* Hg4CdSeS4 (C2, #5): r2SCAN meta-GGA atomic volume 25.2 Å³ per atom
* CsNaS (P4/nmm): HSEsol atomic volume 29.2 Å³ per atom [experiment: volume = 30.43 Å³/atom (diffraction)]
* CaNi4Pt4Al4 (I4/mmm, #139): DFT (PBE) atomic volume 14.9 Å³ per atom
* RbMg4Bi3 (P4/mmm, #123): DFT (PBE) atomic volume 33.6 Å³ per atom
* Hg2RhTaO6 (C2/m, #12): r2SCAN meta-GGA atomic volume 11.9 Å³ per atom
* Cu2ZnTiS4 (P-42m, #111): r2SCAN meta-GGA atomic volume 20.8 Å³ per atom
* Ba2PtH4 (I4/mmm, #139): r2SCAN meta-GGA atomic volume 17.5 Å³ per atom
* MgMn2Ga2Ge (P4/nmm, #129): r2SCAN+rVV10 atomic volume 16.4 Å³ per atom
* ThPb (P312): r2SCAN meta-GGA atomic volume 30.8 Å³ per atom [experiment: ThPb (I41/amd): volume = 29.15 Å³/atom (diffraction)]
* Co3Fe6Ge3O16 (Cm, #8): r2SCAN+U atomic volume 10.7 Å³ per atom
* Be2(HSO4)2(SO4) (C2, #5): DFT (PBE) atomic volume 13.8 Å³ per atom
* ScTiV2B6 (Amm2, #38): r2SCAN meta-GGA atomic volume 9.1 Å³ per atom
* K2UReO6 (Fm-3m): r2SCAN meta-GGA atomic volume 13.9 Å³ per atom
* NaAl3Ti2O9 (P-3, #147): r2SCAN meta-GGA atomic volume 9.8 Å³ per atom
* BaUSb3 (I4/mmm, #139): DFT (PBE) atomic volume 34.9 Å³ per atom
* AgCuGa2Te2Se2 (C2, #5): r2SCAN+rVV10 atomic volume 25.6 Å³ per atom
* CsRuNb2Te6 (P21/m): r2SCAN+rVV10 atomic volume 33.9 Å³ per atom
* TaTc2Al (Fm-3m, #225): r2SCAN meta-GGA atomic volume 15.0 Å³ per atom
* K2Ni(SeO3)2 (R-3m, #166): r2SCAN meta-GGA atomic volume 14.6 Å³ per atom
* Pd5In4 (P-3m1, #164): r2SCAN meta-GGA atomic volume 17.2 Å³ per atom
* Nb2Ni2RuSi4 (Cmce, #64): DFT (PBE) atomic volume 13.5 Å³ per atom
* Fe2Os(CN)6 (P-31m), no spin: r2SCAN meta-GGA atomic volume 12.1 Å³ per atom
* OsSbTe (P2_1/c, #14): r2SCAN+rVV10 atomic volume 22.2 Å³ per atom
* LiMnN (Fddd, #70): r2SCAN meta-GGA atomic volume 10.0 Å³ per atom
* BPO4 (Cc, #9): r2SCAN meta-GGA atomic volume 10.8 Å³ per atom [experiment: BPO4 (P3121): volume = 9.48 Å³/atom (diffraction)]
* UOs2Si2 (I4/mmm): r2SCAN meta-GGA atomic volume 16.7 Å³ per atom
* K3NCl6 (C2/m): r2SCAN meta-GGA atomic volume 29.7 Å³ per atom
* SrHfO3 (R-3c, #167): PBE0 atomic volume 13.7 Å³ per atom
* 2H-WTe2, no spin: r2SCAN+rVV10 atomic volume 25.7 Å³ per atom
* TaON (P4/nmm, #129): r2SCAN meta-GGA atomic volume 11.7 Å³ per atom [experiment: TaON (P21/c): volume = 10.66 Å³/atom (diffraction)]
* Nd2O2(O2) (C2/m, #12): r2SCAN meta-GGA atomic volume 14.6 Å³ per atom
* Ni3Pt (P6_3/mmc, #194): DFT (PBE) atomic volume 12.2 Å³ per atom